Formula	Symmetry	Case	Method	Remark	Result	experiment
W<sub>6</sub>AlSiC<sub>4</sub>	P-6m2	-	DFT-PBEsol	-	ΔE<sub>f</sub> 0.09 eV per atom	-
InGaSSe	P-6m2	+1.5% biaxial strain in the (0001) plane	PBE+D3(BJ)	-	average volume per atom 25.8 Å^3/atom	-
Mo<sub>4</sub>S<sub>5</sub>SeTe<sub>2</sub>	Cm	-	rev-vdW-DF2	-	shortest bond length from Mo to its first coordination sphere 2.391 Å; maximum first-shell Mo–neighbour separation r<sub>max</sub> 2.721 Å	-
copper(I) tetrathiophosphate (Cu<sub>3</sub>PS<sub>4</sub>)	Pmc2<sub>1</sub>	-	PBE+D3	doubtful: it includes the strain energy of another functional's geometry	ΔE<sub>f</sub> -0.23 eV per atom	-
InAl<sub>3</sub>O<sub>6</sub>	Cm	on the lattice of InGa3O6	DFT-PBEsol	-	average nearest-neighbour interatomic distance 1.857 Å; mean first-shell distance ⟨R⟩ for the Al site 1.911 Å	-
wurtzite AlAs	P63mc	-	DFT-PBEsol	-	ΔE<sub>f</sub> -0.43 eV per atom	AlAs (F-43m): formation enthalpy -120 kJ/mol, or -0.6 eV/atom
Ni<sub>3</sub>Pd	Fm-3m	at 8 GPa	DFT (LDA)	-	magnetization M 0.37 μ_B/atom	Ni0.75Pd0.25 (alloy, Fm-3m) at ambient pressure: saturation moment per atom 0.59 μB
MgCdZn<sub>3</sub>O<sub>5</sub>	R3m	-	DFT-PBE	-	hole effective mass (harmonic mean over directions) 0.607 m_e	-
NaCl-type lanthanum monosulphide	-	+1% biaxial strain in the (001) plane	DFT-PBE	-	DOS within ~0.2 eV of E<sub>F</sub> 0.603 states/eV per atom; average v<sub>F</sub> 6.621 10⁵ m/s; strain-induced change in total energy 3.140 meV atom⁻¹; ⟨σ<sub>∥</sub>⟩ (tension positive) 1.991 GPa	-
Er<sub>2</sub>Mn<sub>13</sub>Fe<sub>4</sub>	R3m	-	DFT-PBE	-	ΔE<sub>f</sub> 0.01 eV per atom	-
In2YAlN4	Pm	-	DFT-PBEsol	-	average volume per atom 14.7 Å^3/atom	-
YSc2N3	Immm	-	DFT-PBEsol	without LO-TO splitting	highest-frequency Γ mode without LO–TO splitting 547 cm⁻¹	-
MoN	P63/mmc	-1.6% biaxial strain in the (0001) plane	DFT-PBE	-	average volume per atom 9.8 Å^3/atom	unstrained MoN (P63mc): volume 10.01 Å³/atom (diffraction)
CuPt2FeO4	C2/m	+3% biaxial strain in the (010) plane	DFT-PBE	-	average volume per atom 11.6 Å^3/atom	-
Li<sub>2</sub>ScInI<sub>6</sub>	Fm-3m	-	PET-OMat-S (machine-learned potential)	-	lowest optical phonon frequency at Γ (imaginary shown as negative) -134.3 cm⁻¹	-
SrAl<sub>2</sub>HfO<sub>6</sub>	P4/mmm	-	DFT-PBE	-	ΔE<sub>f</sub> -2.92 eV per atom	-
titania (TiO<sub>2</sub>)	P3<sub>1</sub>21	-	DFT (LDA)	-	average volume per atom 19.1 Å^3/atom	TiO2 (P42/mnm): volume 10.38 Å³/atom (diffraction)
MgCdTe<sub>2</sub>	P4/mmm	-0.5% uniaxial strain along [001]	revPBE	-	computed VBM–CBM gap 0.00 eV	-
MgCd<sub>5</sub>S<sub>6</sub>	P31m	-	DFT (r2SCAN)	-	unit-cell edge length a 7.170 Å; unit cell dimension c 6.725 Å; density 4.319 g/cm^3; average nearest-neighbour interatomic distance 2.504 Å; shortest bond length from Mg to its first coordination sphere 2.446 Å; maximum first-shell Mg–neighbour separation r<sub>max</sub> 2.450 Å	-
SnWO<sub>5</sub>	I4mm	-	r2SCAN+rVV10	doubtful: it includes the strain energy of another functional's geometry	ΔE<sub>f</sub> -1.86 eV per atom	-
ZrTi<sub>2</sub>O<sub>6</sub>	C2	+1.5% biaxial strain in the (100) plane	rigid-ion Morse (force field)	doubtful	strain-induced change in total energy 2.430 meV atom⁻¹; ⟨σ<sub>∥</sub>⟩ (tension positive) 1.196 GPa	-
Ti<sub>2</sub>TaMoSi<sub>4</sub>	Pmm2	-1.5% biaxial strain in the (001) plane	DFT-PBEsol	-	average volume per atom 14.6 Å^3/atom	-
PbBi2Te4	I-4m2	at 6 GPa	DFT (r2SCAN)	-	average volume per atom 32.4 Å^3/atom	-
AgAuSn	I4/mmm	+3% uniaxial strain along [110]	DFT (r2SCAN)	-	DOS within ~0.2 eV of E<sub>F</sub> 0.326 states/eV per atom	-